Simulation summary

At the DFT (r2SCAN) level, a (010) slab of ordered TaAs$_{0.5}$P$_{0.5}$ (Imm2) (5.0 Å slab) shows a WF of 4.6 eV.

According to DFT (PBEsol), a (11$\bar{2}$0) slab of intermetallic NiFe (R$\bar{3}$m) (6.2 Å slab) has a WF of 4.4 eV.

According to DFT (PBEsol), a sheet of graphite (carbon) (P6$_{3}$/mmc) (5-layer stack) (remark: doubtful) has a WF of 4.4 eV. Experimentally, C (graphene, P63/mmc) has a work function of 4.31 eV (monolayer, film, 300 K, scanning Kelvin probe microscopy with gold-calibrated tip).

At the DFT (r2SCAN) level, the (110) surface of B2 CoAl (Pm-3m) (9.9 Å film) shows a WF of 4.9 eV.

According to DFT (r2SCAN), a neutral Se vacancy in a sheet of Hf3S4Se2 (27-atom cell) (remark: doubtful: the k-mesh, or the interpolation on it, may be too coarse) has a WF of 4.8 eV.

At the PBE+D3(BJ) level, the (110) surface of Ba3Sr (Fm-3m) (13.7 Å film) shows a WF of 2.4 eV.

According to DFT (PBE), a (110) slab of intermetallic ScZrCu$_{2}$ (P4/mmm) (4.5 Å slab) has a WF of 3.5 eV.

According to DFT (LDA), a (11$\bar{2}$0) slab of dimolybdenum nitride (Mo$_{2}$N) (R$\bar{3}$m) (5.8 Å slab) has a WF of 4.4 eV. When Mo2N (phase not stated) is measured, the work function is 5.33 eV.

At the r²SCAN+rVV10 level, a (11$\bar{2}$0) slab of iron palladium silicide (FePdSi$_{4}$) (R$\bar{3}$m) (3.8 Å slab) (remark: doubtful) shows a WF of 4.7 eV.

At the DFT (PBEsol) level, a (11-20) film of hafnium diboride (HfB$_{2}$) (around 8 angstroms thick, outermost hafnium swapped out for scandium) shows a WF of 3.7 eV.

At the DFT (PBE) level, a sheet of B$_{4}$C$_{2}$TeSe (remark: doubtful) shows a WF of 3.0 eV.

According to DFT (PBEsol), a (11$\bar{2}$0) slab of HfZrCN (R3m) (4.9 Å slab) has a WF of 3.4 eV.

At the DFT (PBE) level, a (10$\bar{1}$0) slab of cobalt nickel telluride (CoNiTe$_{4}$) (P$\bar{3}$m1) (13.3 Å slab) shows a WF of 4.9 eV.

According to AM05, a (11$\bar{2}$0) slab of dibarium nitride (Ba$_{2}$N) (R$\bar{3}$m) (9.8 Å slab) has a WF of 0.4 eV.

According to DFT (PBE), a (11$\bar{2}$0) slab of hafnium nitride (Hf$_{4}$N$_{3}$) (R3m) (6.4 Å slab) has a WF of 3.6 eV.

At the DFT (PBEsol) level, a (110) slab of intermetallic RuRhGa$_{2}$ (Fm$\bar{3}$m) (8.5 Å slab) shows a WF of 4.8 eV.